Formula & Symmetry & System & Theory & Remark & Result & experiment \\
\hline
ordered Mg$_{0.5}$Hg$_{0.5}$Te & R3m & - & HSE06@PBE & - & calculated electronic band gap 0.95 eV & - \\
LiNbO3-type magnesium metasilicate & - & - & rigid-ion Morse (force field) & - & lowest q = 0 optical phonon frequency ν$_{opt}$ (minus sign if imaginary) 199.8 cm-1 & - \\
Al$_5$AgTi$_2$ & P2 & - & DFT-PBEsol & - & unit-cell parameter a 4.931 Å; lattice constant b 5.580 Å; lattice constant c 4.938 Å; lattice angle β of the conventional cell 108.3 degrees & - \\
TaNO & C2/m & (001)-oriented surface, 12.9 Å thick & DFT-PBE & - & surface energy 1.06 J m⁻² & - \\
ordered Ge$_{1.5}$Si$_{1.5}$N$_4$ & Imm2 & neutral Si vacancy ($\mathrm{V_{Si}}$) (6-fold site), supercell size: 28 atoms, reference: pure elements & DFT (LDA) & doubtful: the cell, or its vacuum, may be too small for this result & ΔE$_f$ 9.18 eV & - \\
WS2 & - & neutral W vacancy in a sheet, 36-atom cell & DFT (LDA) & - & ionization potential (IP) 5.73 eV & - \\
Sn$_2$Cd$_2$Ni$_3$ & C2/m & In on the Sn site ($\mathrm{In_{Sn}}$), 25% In-doped & DFT-PBEsol & - & electronic density of states near the Fermi level (within about 0.4 eV) 0.639 states/eV per atom & - \\
Al$_5$YN$_6$ & C2/m & - & MACE-MPA-0 (machine-learned potential) & - & enthalpy of formation -1.19 eV/atom & - \\
TiHfCSi & Pmc2$_1$ & P on the C site ($\mathrm{P_{C}}$), substituted fraction x = 1/8 & optB88-vdW & - & electronic density of states near the Fermi level (within about 0.4 eV) 0.385 states/eV per atom & - \\
indium aluminum gallium phosphide (In3AlGaP5) & Cm, monoclinic & - & DFT-PBE & - & orientationally averaged effective hole mass (harmonic average) 0.418 mₑ; ΔH$_{mix}$ relative to In$_3$Al$_2$P$_5$ (Imm2) and In$_3$Ga$_2$P$_5$ (Imm2) 0.621 meV per atom & - \\
wurtzite cadmium(II) telluride & P6$_3$mc & - & Stillinger-Weber (force field) & - & volume 34.4 Å^3/atom & CdTe (F-43m): volume = 34.01 Å³/atom (diffraction) \\
SrLiSb & Pnma & (010)-oriented surface, 9.5 Å thick & PBE0@PBE & - & calculated electronic band gap 2.27 eV & - \\